* C4H5IN2O in P-1, triclinic, biaxial ε_∥ = -4.5%, (010) plane: rVV10 hole conductivity effective mass (directional harmonic mean) 2.615 mₑ, elastic strain energy 5.441 meV per atom, avg. in-plane stress (+ = tension) -1.807 GPa
* Fe17La2 in R-3m, rhombohedral, biaxial ε_∥ = +1%, (0001) plane: HSE06 theoretical band-gap energy 0.0 eV
* C22H12S2 in P21: rVV10 V/N 10 Å³/atom; vs expt.: volume 10.66 Å³/atom (293 K, diffraction)
* Au3Co3Fe in Cm, monoclinic, [100] axis strained uniaxially by +1.5%: r2SCAN V/N 14 Å³/atom
* Ag6CaGe2 in P4/mmm, tetragonal, biaxial ε_∥ = +2%, (001) plane: rev-vdW-DF2 density of states within about 0.2 eV of the Fermi energy 0.279 states/eV per atom
* γ-magnesium hydride in Pbcn, orthorhombic: HSE06+BSE index of refraction at 589 nm (excitons included) 2.195; vs expt.: MgH2 (P42/mnm): refractive index 1.96 (at 589 nm, greatest principal value)
* InIr2U2 in P4/mbm, tetragonal: PBEsol heat of formation -0.3 eV/atom
* K2HgSiTe4 in I-42m: PET-MAD-S 1.6 (machine-learned potential) V/N 33 Å³/atom
* Y2CoPt in P4/mmm: HSE06 V/N 21 Å³/atom
* ZnCu2GeTe4 in Ama2, orthorhombic: LDA (remark: doubtful: it includes the strain energy of another functional's geometry) relative energy vs. I-4 ordering 45.69 meV per atom
* Pd4Co in I4/m, tetragonal, ferromagnetic order: r2SCAN density of states within about 0.4 eV of the Fermi energy 0.932 states/eV per atom, spin polarization near the Fermi level -44.78 %, highest spin moment of any atom 2.298 μ_B
* Zr2V4TaMoGe4 in I4mm, on the lattice of Zr2Ti4TaMoGe4: r2SCAN B_0 134 GPa
* TiRuCo2Si5 in P3m1: WC density of states within about 0.2 eV of the Fermi energy 0.290 states/eV per atom
* AlIn5P3Sb3 in Amm2, orthorhombic, [010] axis strained uniaxially by +1.6%: r2SCAN V/N 24 Å³/atom
* Zn4HgSeTe4 in P1, +2.4% biaxial strain in the (001) plane: PBEsol hole conductivity effective mass (directional harmonic mean) 0.114 mₑ, elastic strain energy 7.288 meV per atom, avg. in-plane stress (+ = tension) 1.761 GPa
* HfBaAsPO8 in Cm, monoclinic: HSE06 theoretical direct band gap 6.533 eV
* SnSSe in Cmc21, orthorhombic: rev-vdW-DF2 relative energy vs. Pmn21 ordering 10.26 meV per atom
* Ti2GaC MAX phase in P63/mmc, -2.4% uniaxial strain along [0001]: PBEsol V/N 13 Å³/atom
* sulfur in P3121, trigonal: PET-MAD-S 1.6 (machine-learned potential) (remark: without LO-TO splitting) highest phonon wavenumber at q = 0 (without LO–TO splitting) 466 cm⁻¹; vs expt.: S (orthorhombic (rhombic), Fddd): highest zone-centre phonon 477 cm⁻¹ (100 K, Raman-active Ag internal mode, Raman scattering)
* SnTi2PbO6 in Fm-3m, cubic: r2SCAN theoretical direct band gap 1.571 eV
* SnAgFrCl2F4 in C2, monoclinic, biaxial ε_∥ = +1.6%, (001) plane: r2SCAN elastic strain energy 1.190 meV per atom, avg. in-plane stress (+ = tension) 0.469 GPa
* C2Cl16Si6 in P-1, triclinic, pressure: 1.5 GPa: LDA theoretical direct band gap 4.237 eV
* TaAu3 in Pmmn: r2SCAN V/N 17 Å³/atom
* Li2NaCs2Br5 in P1, triclinic, [100] axis strained uniaxially by +1.5%: PBEsol (remark: doubtful: the cell's symmetry or starting geometry may have kept it from a lower structure) b-axis lattice constant 8.052 Å, cell length c 10.03 Å, volumetric mass density 3.566 g/cm³, average nearest-neighbor distance ⟨d_NN⟩ 2.822 Å, distance from cesium to the closest atom in its first coordination shell 3.488 Å, longest Cs bond length in the first coordination shell 3.730 Å